When WSn3STe7 (space group Pm) (on the lattice of WMo3STe7) is calculated with DFT-r2SCAN, the density of states within about 0.4 eV of the Fermi level is 0.455 states/eV per atom.

When PdSe2 (space group Pa-3) (-1.5% biaxial strain in the (111) plane) is calculated with DFT-PBE, the lattice constant a is 6.245 Å, the density is 7.213 g/cm³, the mean distance to the nearest neighbour is 2.489 Å, the shortest distance from Se to its first shell of neighbours is 2.426 Å, the longest distance from Se to its first shell of neighbours is 2.640 Å and the strain normal to the (111) plane is 1.772 %. Experiment gives unstrained PdSe2 (distorted pyrite-type orthorhombic, Pbca) a density of 6.77 g/cm³.

When hexagonal O2Ti (space group P6422) ((0001) biaxial strain, ε = -1%) is calculated with DFT-PBE, the calculated smallest direct gap is 3.568 eV. In experiments on unstrained O2Ti (anatase, I41/amd), the smallest direct gap is 3.98 eV (experiment quoted from earlier work).

We ran PBE+U on tetragonal Ag2Ca2O10V3 (space group I4/mmm) and found that its lattice constant a is 3.799 Å and its lattice constant c is 27.83 Å.

When orthorhombic AsIn2N (space group Pmn21) is calculated with DFT-PBE, the lattice constant a is 3.870 Å, the lattice constant b is 7.054 Å, the lattice constant c is 6.365 Å, the density is 6.088 g/cm³, the mean distance to the nearest neighbour is 2.309 Å and the shortest distance from In to its first shell of neighbours is 2.189 Å.

When monoclinic P2W (space group C2/m) (uniaxially strained by -0.8% along [010]) is calculated with rev-vdW-DF2, the density of states within about 0.2 eV of the Fermi level is 0.295 states/eV per atom, the energy relative to the unstrained cell is 0.783 meV/atom and the uniaxial stress, positive in tension is -2.201 GPa.

We ran DFT-HSE06 on a sheet of HfVSe2Te2 (+2% uniaxial strain along a shortest lattice vector) and found that its largest spin moment on one atom is 1.885 μB.

When monoclinic Ge4IrPd2Pt (space group Pm) is calculated with MACE-MPA-0 (machine-learned potential), the bulk modulus is 137 GPa.

We ran PBE+D3(BJ) on 1T-PtTe2 and found that its lattice constant a is 4.054 Å, its lattice constant c is 5.073 Å, its density is 10.36 g/cm³ and its mean distance to the nearest neighbour is 2.705 Å. When it is measured, a = 4.026, c = 5.221 Å (Cd(OH)2 type, 293 K, X-ray powder diffraction) and the density is 9.8 g/cm³ (CdI2 type, single crystal, slightly Pt-deficient, trace S, hydrostatic weighing).

We ran DFT-PBE on monoclinic ordered Ga0.25In0.75N (space group Cm) and found that its mean distance from the In site to its 4 nearest neighbours is 2.172 Å.

When Pb2HfZrO6 (space group I4/m) is calculated with SevenNet-l3i5 (machine-learned potential) (remark: without LO-TO splitting), the highest zone-center phonon frequency is 756 cm⁻¹.

We ran DFT-r2SCAN on tetragonal HfSi2Ta (space group P4/mmm) and found that its elastic Debye temperature is 333.7 K.

When rhombohedral Al2Ga2InN5 (space group R3m) (ε = +3% along [1-100], all other strain components zero) is calculated with DFT-PBEsol, the mean distance to the nearest neighbour is 1.944 Å, the shortest distance from Al to its first shell of neighbours is 1.872 Å and the longest distance from Al to its first shell of neighbours is 1.984 Å.

We ran SCAN on an atomically thin sheet of HfPtSe2Te2 and found that its calculated smallest direct gap is 0.811 eV.

We ran DFT-PBEsol on HgZnTe2 (space group P-4m2) and found that its lattice constant a is 4.434 Å, its lattice constant c is 6.304 Å, its density is 6.984 g/cm³ and its mean distance to the nearest neighbour is 2.683 Å.

When tetragonal O6SnSr2Zr (space group I4/m) is calculated with DFT-PBE, the energy relative to the Amm2 structure is -43.13 meV/atom.